| formula | space group | case | measured | theory | remark | result |
|---|---|---|---|---|---|---|
| BiSbI₆ | R3, No. 146 | - | - | PBE+D3(BJ) | - | lattice constant a 7.458 Å; lattice constant c 20.54 Å; density 5.500 g/cm³; mean distance to the nearest neighbour 3.042 Å; mean spacing of the layers 6.846 Å |
| TiS | - | thin film exposing the (112̄0) face, thickness ≈ 8 Å | - | r2SCAN meta-GGA | - | work function 3.7 eV |
| NaAgO | F-43m | (110) surface, 4.0 Å film | - | r2SCAN meta-GGA | - | electron affinity 3.9 eV |
| rock-salt MgO | - | F dopant on an O site, 1 out of 16 | - | GGA-PBEsol | - | lattice constant a 4.263 Å; mean distance from the doped site to its 6 nearest neighbours 2.222 Å; change in volume per atom 3.501 % |
| Ga₃P₂As | P3m1, No. 156 | (112̄0) face, 3.9 Å thick film | - | HSE06@PBE | - | calculated smallest direct gap 2.700 eV |
| monoclinic wolframite NbScO₄ | - | - | - | GGA-PBEsol | - | mean distance from Nb to its 6 nearest neighbours 2.002 Å |
| ZnNaAs | P4/nmm, No. 129 | Pb dopant on a Zn site, 1 out of 8 | - | DFT-LDA | doubtful: it includes the strain energy of another functional's geometry | substitution energy 2.0 eV |
| Ba₂SbVO₆ | Fm3̄m, No. 225 | - | - | GGA-PBEsol | - | largest spin moment on one atom 1.781 μB |
| hexagonal NiMnGe | P6₃/mmc, No. 194 | (112̄0) face, 8.2 Å thick film | - | DFT-LDA | - | calculated band gap 0.0 eV |
| hexagonal GeSb₂Te₄ | - | (101̄1) face, 7.5 Å thick film | - | GGA-PBE | - | density of states within about 0.2 eV of the Fermi level 0.641 states/eV per atom |
| Al₃NbTi₂ | P3̄m1, No. 164 | (101̄0) face, 11.7 Å thick film | - | GGA-PBEsol | - | density of states within about 0.2 eV of the Fermi level 0.835 states/eV per atom |
| HfPt2Se5Te | Cm | - | - | r²SCAN+D3(BJ) | - | energy of formation -0.7 eV/atom |
| 4Hc-TaSe₂ | - | 2D slab, 2 ML | TaSe2 (P63/mmc): work function 5.5 eV (film, 4 layers, in-situ ultraviolet photoemission) | DFT-LDA | - | work function 5.7 eV |
| PtRuO₄ | Cmmm, No. 65 | - | - | MACE-MPA-0 (machine-learned potential) | without LO-TO splitting | top optical phonon 581 cm-1 |
| AlNiPdMn | P4mm, No. 99 | (110) face, 6.3 Å thick film | - | PET-OMat-S (machine-learned potential) | - | surface energy 1.4 J/m2 |
| ordered W₀.₅Mo₀.₅Al₅ | P312, No. 149 | neutral Al vacancy (site 2 of 5), cell size N_atoms = 36 | - | GGA-PBEsol | - | density of states within about 0.4 eV of the Fermi level 0.279 states/eV per atom |